Calculated properties

Q: What does r2SCAN+rVV10 give for HfTe<sub>2</sub> (hafnium ditelluride) [P-3m1]?
A: The V/N is 31 Å^3/atom.

Q: What does PBE+U give for CrTa<sub>2</sub>O<sub>7</sub> [Cm]?
A: The V/N is 14 Å^3/atom.

Task: estimate the rev-vdW-DF2 result for a sheet of Sn<sub>2</sub>Ge<sub>2</sub>SeTe<sub>3</sub> (biaxially strained in plane by +0.8%).
Answer: directional harmonic mean hole mass ⟨1/m<sub>h</sub>*⟩⁻¹ 0.128 m_e, E(ε) − E(0) 0.847 meV per atom and mean in-plane stress (σ<sub>xx</sub> + σ<sub>yy</sub>)/2 (negative in compression) 0.766 N/m

Task: estimate the GGA-PBEsol result for TlO<sub>4</sub>I [F-43m] (remark: doubtful: it includes the strain energy of another functional's geometry).
Answer: formation energy from the elements -0.2 eV/atom

Q: What does GGA-PBEsol give for hexagonal close-packed palladium (remark: doubtful)?
A: The mean magnitude of the group velocity on the Fermi surface is 2.507 10⁵ m/s.

Task: estimate the GGA-PBE result for Bi7Sb [R3m] (+2% uniaxial strain along [0001], other dimensions held).
Answer: nearest-neighbor distance averaged over all atoms 3.063 Å, d<sub>min</sub>(Bi–first shell) 3.028 Å and maximum first-shell bond length around bismuth 3.105 Å

Q: What does GGA-PBE give for fluorite-type lanthanum dihydride [Fm-3m] (uniaxial strain ∥ [001]: +1.5%) (remark: without LO-TO splitting)?
A: The maximum zone-center phonon frequency (no LO-TO splitting) is 934 cm-1.

Task: estimate the MACE-MPA-0 (machine-learned potential) result for InPO<sub>4</sub> (indium phosphate) [P3<sub>1</sub>21].
Answer: V/N 15 Å^3/atom
Measurements on InPO4 (Cmcm) find a volume of 11.75 Å³/atom (diffraction).